Simulation summary

With PW91, we obtain for PbAl2HfO6 in Imm2 an electron effective mass m* of 1.13 m_e.
Calculations on Ge₂Ga₂Se₅ in P3̄m1 with MS2 yield a density of states within about 0.2 eV of the Fermi energy of 0.152 states/eV per atom.
With PBE+D3, we obtain for rhombohedral LaAlO3 in R-3c (at 12 GPa) an atomic volume of 10 Å3/atom. In experiments on LaAlO3 (R-3c) at ambient pressure, the volume is 11.05 Å³/atom (diffraction).
With DFT (PBEsol), we obtain for Rb₂CaHfSe₄ in C2/m (+3.6% uniaxial strain along [100], other dimensions held) a mean distance to the closest neighbouring atom of 2.897 Å, a shortest center-to-vertex distance in the Rb coordination polyhedron of 3.392 Å and a maximum first-shell Rb–neighbour separation r_max of 3.505 Å.
With WC, we obtain for LiIO₃ in P6₃ (+2% biaxial strain in the (0001) plane) a theoretical E_g^dir of 3.830 eV.
With r2SCAN meta-GGA, we obtain for CaCu5-type SrCu5 in P6/mmm (+4.5% biaxial strain in the (0001) plane) a cell parameter a of 5.480 Å, a unit-cell parameter c of 3.824 Å, a theoretical density of 6.770 g/cm3, a mean distance to the closest neighbouring atom of 2.595 Å, a shortest center-to-vertex distance in the Cu coordination polyhedron of 2.481 Å and a maximum first-shell Cu–neighbour separation r_max of 2.740 Å. When unstrained SrCu5 (P6/mmm) is measured, a = 5.261, c = 4.058 Å (diffraction).
Calculations on MgSnGe₂As₄ in Cm with r2SCAN meta-GGA yield a theoretical density of 4.845 g/cm3, a mean distance to the closest neighbouring atom of 2.504 Å, a cell parameter a of 11.69 Å, a b lattice parameter of 6.088 Å, a unit-cell parameter c of 6.569 Å and a lattice angle β of the conventional cell of 120.4 °.
With RPBE, we obtain for D022 VAl₃ in I4/mmm an atomic volume of 15 Å3/atom.